With r2SCAN, we obtain for Mg2SiTe4 [I-42m] a static εr of 7.9.
With r2SCAN, we obtain for hafnon (hafnium silicate) (+3% biaxial strain in the (001) plane, other dimensions held) a static εr of 13.3. When unstrained HfSiO4 (I41/amd) is measured, the static permittivity is 9.71 (powder, LCR meter at 1 MHz).
With PBEsol, we obtain for K4ZnSb2 [R-3m] (-1% biaxial strain in the (10-10) plane) (remark: doubtful) a static εr of 8.5.
With r2SCAN+D3(BJ), we obtain for KNaMgZnP2 [Pmm2] a static εr of 13.5.
Calculations on Ba2PtO4 [Pbam] with PBEsol (remark: doubtful) yield a static εr of 14.7.
Calculations on GeGa2O4 [Ama2] with PBEsol yield a static εr of 10.8.
With r2SCAN, we obtain for CsNaIn2O2 [Cm] a static εr of 9.8.
With PBEsol, we obtain for ZnSiAsP [I2_12_12_1] (remark: doubtful) a static εr of 13.4.
Calculations on K2WO2F4 [C2/m] with PBEsol (remark: doubtful: two programs disagree under PBEsol) yield a static εr of 12.4.
Calculations on Mg2AlGa3O8 [R-3m] (+1.5% shear strain between [11-20] and [1-100]) with r2SCAN yield a static εr of 9.2.
Calculations on Cs2TiCl6 [Fm-3m] with PBEsol yield a static εr of 6.9.
Calculations on cubic aluminum nitride [F-43m] (-3% uniaxial strain along [110]) with r2SCAN yield a static εr of 7.9. Experimentally, AlN (F-43m) has a static permittivity of 8.07 (film, from the ellipsometric dielectric function).